trigonal Se5Te3W4 (P3m1), -1.5% [1-100] uniaxial strain, lateral dimensions fixed by LDA -> theoretical lowest direct band-gap energy E_dir 1.061 eV
orthorhombic MoW (Cmm2), using the TaW cell parameters by PBEsol -> ⟨dNN⟩ 2.767 angstrom, average first-shell bond length around the Mo site 2.924 angstrom
trigonal AuCu2In2 (P3m1), (10-10) biaxial strain, ε = +2% by PET-OMAD-S (machine-learned potential) -> E(ε) − E(0) 6.193 meV atom⁻¹, direction-averaged in-plane stress σip (positive for tension) 2.791 GPa
hexagonal O8SiSn6 (P63mc), (0001) biaxial strain, ε = -1.6% by PBEsol -> relative change in the (0001) interplanar spacing 0.849 %
tetragonal AlH4Tl (I4/mcm), (001) biaxial strain, ε = +3% by CHGNet 0.3.0 (machine-learned potential) -> E(ε) − E(0) 2.507 meV atom⁻¹, direction-averaged in-plane stress σip (positive for tension) 1.056 GPa
orthorhombic hafnium(IV) silicate (Cmmm), 3 GPa by HSE06@PBE -> theoretical Eg 3.80 eV [lab value: HfSiO4 (amorphous) at ambient pressure: band gap 6.0 eV]
Pb2CdH6 (I4/mmm) by PBEsol (remark: doubtful) -> unit cell dimension c 12.23 angstrom, mean distance between the cadmium site and the 2 closest atoms 1.857 angstrom
YSc3AlN5 (Imm2), +2.4% biaxial strain in the (010) plane, other dimensions held by r2SCAN -> theoretical lowest direct band-gap energy E_dir 1.108 eV
trigonal molybdenum sulfoselenide (P-3m1), (0001) biaxial strain, ε = +1.2% by HSE06 -> theoretical Eg 1.02 eV [lab value: MoSeS (P3m1): optical gap 1.68 eV (film, 1 layer, photoluminescence)]
monoclinic HfO8Ti3 (C2/m), +2.25% shear, axes [100] and [010] by PBE -> theoretical lowest direct band-gap energy E_dir 1.992 eV
cubic Co3N4 (F-43m), using the Co3O4 cell parameters by PBE (remark: doubtful) -> ⟨dNN⟩ 1.880 angstrom, mean distance between the nitrogen site and the 4 closest atoms 1.940 angstrom
cubic SrTiO3 (Pm-3m), +1% biaxial strain in the (001) plane by GW (G₀W₀@PBE) -> theoretical lowest direct band-gap energy E_dir 3.506 eV [lab value: unstrained SrTiO3 (cubic perovskite, Pm-3m): smallest direct gap 3.75 eV]
cubic lanthanum hexaboride (Pm-3m) by rSCAN -> formation energy per atom -0.62 eV/atom [lab value: formation enthalpy -400 kJ/mol (cubic hexaboride)]
orthorhombic zirconium(IV) oxide (Pnma) by GLLB-SC -> theoretical lowest direct band-gap energy E_dir 7.477 eV [lab value: ZrO2 (monoclinic, P21/c): smallest direct gap 5.3 eV (electron energy loss spectroscopy)]
cubic Au7Ni (Fm-3m) by PET-OMat-S (machine-learned potential) -> shear modulus (VRH average) 14.70 GPa, Young's modulus E in the Hill approximation 42.62 GPa, c11 150.3 GPa, c12 136.9 GPa, c44 24.70 GPa, ν (Hill average) 0.450
rhombohedral BInP2 (R3m), (0001) biaxial strain, ε = +1% by PBE (remark: doubtful: the gap is so narrow that the bands may be crossed or inverted) -> theoretical Eg 0.11 eV